DFT results

Calculations on a neutral Te vacancy in HgZn2Se2Te (P3m1) (24-atom cell, from the pure elements) with PET-OMAD-S+D3(BJ) (machine-learned potential) yield a formation energy of 1.78 eV. Calculations on the (001) surface of TiO2 (Pnma) (13.6 Å film) with HSEsol yield an ionization energy of 7.67 eV. Experimentally, TiO2 (P42/mnm) has an ionisation energy of 7.36 eV (single crystal, (001) face, photoelectron spectroscopy). With MGGAC, we obtain for Sn substituting for Bi (site 1 of 4) in BiBr (P-1) (1 in 16) a net spin moment of the cell of 0.998 μB and a largest spin moment on one atom of 0.286 μB. Calculations on a neutral Pt<sub>Ta</sub> center in tetragonal Fe1 Pt1 Ta4 (P4/mcc, no. 124) (24-atom supercell) with rev-vdW-DF2 yield a density of states within about 0.4 eV of the Fermi level of 0.889 states/eV per atom.